Calculations on trigonal ZrSe$_2$ (zirconium(IV) selenide) (P$\bar{3}$m1, No. 164) with PBE+D3(BJ) (remark: doubtful: the gap is so narrow that the bands may be crossed or inverted) yield a calculated smallest valence-to-conduction band gap at the same k-point of 0.946 eV. In experiments on it, the smallest direct gap is 1.61 eV.
Calculations on HfPt3S8 (C2/m) with PBE+D3(BJ) yield a calculated smallest valence-to-conduction band gap at the same k-point of 0.943 eV.
With DFT (PBEsol), we obtain for spinel MnO$_4$Rh$_2$ (+2.4% biaxial strain parallel to (001), zero out-of-plane strain) a calculated smallest valence-to-conduction band gap at the same k-point of 0.609 eV.
With DFT (PBE), we obtain for fluorite-type SrCl2 (Fm-3m) a calculated smallest valence-to-conduction band gap at the same k-point of 5.522 eV. Experiment gives it a band gap of 7.5 eV.
Calculations on trigonal Al$_3$GaIn$_2$N$_6$ (P31m, No. 157) with RPBE yield a calculated smallest valence-to-conduction band gap at the same k-point of 1.571 eV.
Calculations on Sr2AlNbO6 (P4/mmm) with HSE06@PBE yield a calculated smallest valence-to-conduction band gap at the same k-point of 3.129 eV.
Calculations on orthorhombic InS$_6$Sr$_2$V (Pmm2, No. 25) with PBEsol0 yield a calculated smallest valence-to-conduction band gap at the same k-point of 1.868 eV.
With PBE0@PBE, we obtain for Al2AsSb (R3m) (+2.4% biaxial strain in the (10-10) plane, other dimensions held) a calculated smallest valence-to-conduction band gap at the same k-point of 1.393 eV.
With DFT (PBEsol), we obtain for orthorhombic GeSi$_5$ (Imm2, No. 44) (2 GPa) a calculated smallest valence-to-conduction band gap at the same k-point of 0.884 eV.
Calculations on rhombohedral KS$_2$Y (R$\bar{3}$m, No. 166) with HSEsol yield a calculated smallest valence-to-conduction band gap at the same k-point of 4.044 eV.
Calculations on trigonal ordered CdS$_{0.25}$Se$_{0.25}$Te$_{0.5}$ (P3m1, No. 156) ((0001) biaxial strain, ε = +1.5%) with WC (remark: doubtful: the gap is so narrow that the bands may be crossed or inverted) yield a calculated smallest valence-to-conduction band gap at the same k-point of 0.127 eV.
Calculations on hexagonal ordered InTe$_{0.5}$Se$_{0.5}$ (P6$_3$mc, No. 186) with GW (G₀W₀@PBE) yield a calculated smallest valence-to-conduction band gap at the same k-point of 0.626 eV.
With HSE06 hybrid DFT, we obtain for trigonal BeCdHgSe$_3$ (P3m1, No. 156) a calculated smallest valence-to-conduction band gap at the same k-point of 1.163 eV.
With HSE06 hybrid DFT, we obtain for HgMg3S2Se2 (P3m1) a calculated smallest valence-to-conduction band gap at the same k-point of 2.198 eV.
With DFT (PBEsol), we obtain for YSc3GaN5 (Cm) a calculated smallest valence-to-conduction band gap at the same k-point of 1.118 eV.
With WC, we obtain for trigonal BeO$_2$Zn (P3m1, No. 156) (+1.5% biaxial strain parallel to (0001), zero out-of-plane strain) a calculated smallest valence-to-conduction band gap at the same k-point of 2.072 eV.